First-principles data

* BiSc₃S₆ [P2₁/m]: r2SCAN+rVV10, without spin-orbit coupling, at 300 K density-of-states mass of the electrons 1.77 mₑ, density-of-states mass of the holes 1.46 mₑ
* spinel zinc gallate [Fd-3m]: r2SCAN+rVV10 density-of-states mass of the electrons 0.27 mₑ, density-of-states mass of the holes 13.06 mₑ, electrons' least distance to the next band, among the states near their edge 3.50 eV, electron mass in the lightest direction 0.27 mₑ, electron mass in the heaviest direction 0.27 mₑ, distance from the electrons' edge to the other spin's 0.00 eV
* Aurivillius-phase SBT [Cmc2₁]: r2SCAN+rVV10 density-of-states mass of the electrons 1.14 mₑ, density-of-states mass of the holes 6.64 mₑ, electrons' least distance to the next band, among the states near their edge 0.07 eV, electron mass in the lightest direction 0.35 mₑ, distance from the electrons' edge to the other spin's 0.00 eV, electrons' distance to the next band at their edge 0.08 eV
* strontium scandate [Cmcm]: r2SCAN+rVV10 density-of-states mass of the electrons 0.85 mₑ, density-of-states mass of the holes 5.55 mₑ, electrons' least distance to the next band, among the states near their edge 0.24 eV, electron mass in the lightest direction 0.50 mₑ, electron mass in the heaviest direction 1.53 mₑ, distance from the electrons' edge to the other spin's 0.00 eV
* MgTeO4 [P21/c]: r²SCAN density-of-states mass of the electrons 0.45 mₑ, density-of-states mass of the holes 1.95 mₑ, electrons' least distance to the next band, among the states near their edge 3.02 eV, electron mass in the lightest direction 0.40 mₑ, electron mass in the heaviest direction 0.57 mₑ, distance from the electrons' edge to the other spin's 0.00 eV
* Sc₂In₄O₉ [P-3c1]: r2SCAN, without spin-orbit coupling, at 300 K density-of-states mass of the electrons 0.32 mₑ, density-of-states mass of the holes 2.98 mₑ
* magnesium zirconate [R3c]: r2SCAN+rVV10 density-of-states mass of the electrons 9.60 mₑ, density-of-states mass of the holes 20.66 mₑ, electrons' least distance to the next band, among the states near their edge 0.00 eV, electron mass in the lightest direction 2.03 mₑ, electron mass in the heaviest direction 2.32 mₑ, distance from the electrons' edge to the other spin's 0.00 eV
* SrCa₂Sc₆O₁₂ [P-3]: r2SCAN+rVV10 density-of-states mass of the electrons 3.02 mₑ, density-of-states mass of the holes 5.90 mₑ, electrons' least distance to the next band, among the states near their edge 0.84 eV, electron mass in the lightest direction 0.34 mₑ, electron mass in the heaviest direction 32 mₑ, distance from the electrons' edge to the other spin's 0.00 eV
* RbAu(SeO4)2 [C2/m]: r²SCAN density-of-states mass of the electrons 5.79 mₑ, density-of-states mass of the holes 12.03 mₑ, electrons' least distance to the next band, among the states near their edge 2.65 eV, electron mass in the lightest direction 0.74 mₑ, electron mass in the heaviest direction 39.04 mₑ, distance from the electrons' edge to the other spin's 0.00 eV
* KLaSiS₄ [P2₁]: r²SCAN density-of-states mass of the electrons 2.41 mₑ, density-of-states mass of the holes 3.53 mₑ, electrons' least distance to the next band, among the states near their edge 0.29 eV, electron mass in the lightest direction 1.20 mₑ, electron mass in the heaviest direction 4.25 mₑ, distance from the electrons' edge to the other spin's 0.00 eV
* ZnBeO₂ [Pna2₁]: r2SCAN+rVV10 density-of-states mass of the electrons 0.39 mₑ, density-of-states mass of the holes 3.00 mₑ, electrons' least distance to the next band, among the states near their edge 3.40 eV, electron mass in the lightest direction 0.37 mₑ, electron mass in the heaviest direction 0.43 mₑ, distance from the electrons' edge to the other spin's 0.00 eV
* CuHg₂GaS₄ [I-4]: r²SCAN density-of-states mass of the electrons 0.05 mₑ, density-of-states mass of the holes 1.96 mₑ, electrons' least distance to the next band, among the states near their edge 2.08 eV, electron mass in the lightest direction 0.06 mₑ, electron mass in the heaviest direction 0.07 mₑ, distance from the electrons' edge to the other spin's 0.00 eV
* zinc silicate-III [Pnma]: r2SCAN+rVV10 density-of-states mass of the electrons 0.37 mₑ, density-of-states mass of the holes 2.17 mₑ, electrons' least distance to the next band, among the states near their edge 1.71 eV, electron mass in the lightest direction 0.36 mₑ, electron mass in the heaviest direction 0.40 mₑ, distance from the electrons' edge to the other spin's 0.00 eV
* Al2GeO5 [Pnnm]: r²SCAN density-of-states mass of the electrons 0.42 mₑ, density-of-states mass of the holes 3.82 mₑ, electrons' least distance to the next band, among the states near their edge 2.02 eV, electron mass in the lightest direction 0.42 mₑ, electron mass in the heaviest direction 0.44 mₑ, distance from the electrons' edge to the other spin's 0.00 eV
* Cs₄TlBr₆ [P4/mnc]: r2SCAN+rVV10 density-of-states mass of the electrons 1.35 mₑ, density-of-states mass of the holes 3.48 mₑ, electrons' least distance to the next band, among the states near their edge 0.00 eV, electron mass in the lightest direction 0.23 mₑ, electron mass in the heaviest direction 4.49 mₑ, distance from the electrons' edge to the other spin's 0.00 eV
* YCuTe2 [P3m1]: r2SCAN+rVV10 density-of-states mass of the electrons 1.59 mₑ, density-of-states mass of the holes 0.91 mₑ, electrons' least distance to the next band, among the states near their edge 1.67 eV, electron mass in the lightest direction 0.44 mₑ, electron mass in the heaviest direction 1.12 mₑ, distance from the electrons' edge to the other spin's 0.00 eV
* Hf₂(CN₂)N₂ [P-3m1]: r²SCAN density-of-states mass of the electrons 1.78 mₑ, density-of-states mass of the holes 4.10 mₑ, electrons' least distance to the next band, among the states near their edge 1.14 eV, electron mass in the lightest direction 0.65 mₑ, electron mass in the heaviest direction 3.76 mₑ, distance from the electrons' edge to the other spin's 0.00 eV
* Ag₈Cd₁₆Al₇SbS₃₂ [I-42m]: r2SCAN, without spin-orbit coupling, at 300 K density-of-states mass of the electrons 0.26 mₑ, density-of-states mass of the holes 5.23 mₑ
* Ca2Ni3O8 [C2/m]: r2SCAN+U+rVV10, without spin-orbit coupling, at 300 K density-of-states mass of the electrons 5.86 mₑ, density-of-states mass of the holes 6.34 mₑ
* Cd₃BeSe₄ [I-42m]: r2SCAN+rVV10, without spin-orbit coupling, at 300 K density-of-states mass of the electrons 0.14 mₑ, density-of-states mass of the holes 1.38 mₑ
* In₂SnO₅ [Pnnm]: r²SCAN density-of-states mass of the electrons 0.26 mₑ, density-of-states mass of the holes 7.40 mₑ, electrons' least distance to the next band, among the states near their edge 2.40 eV, electron mass in the lightest direction 0.25 mₑ, electron mass in the heaviest direction 0.27 mₑ, distance from the electrons' edge to the other spin's 0.00 eV
* magnesium boron nitride [P6₃/mmc]: r²SCAN density-of-states mass of the electrons 0.36 mₑ, density-of-states mass of the holes 6.71 mₑ, electrons' least distance to the next band, among the states near their edge 0.33 eV, electron mass in the lightest direction 0.31 mₑ, electron mass in the heaviest direction 0.50 mₑ, distance from the electrons' edge to the other spin's 0.00 eV
* TiS3 [P21/m]: r²SCAN density-of-states mass of the electrons 1.19 mₑ, density-of-states mass of the holes 1.56 mₑ, mean hole mass in r2SCAN 0.82 mₑ, electrons' least distance to the next band, among the states near their edge 0.34 eV, electron mass in the lightest direction 0.42 mₑ, electron mass in the heaviest direction 2.92 mₑ; vs measured: hole mass 0.37 m_e (along a, nano-ARPES)
* CsBiSiS₄ [P2₁/c]: r²SCAN density-of-states mass of the electrons 3.51 mₑ, density-of-states mass of the holes 9.11 mₑ, electrons' least distance to the next band, among the states near their edge 0.00 eV, electron mass in the lightest direction 0.72 mₑ, electron mass in the heaviest direction 17.35 mₑ, distance from the electrons' edge to the other spin's 0.00 eV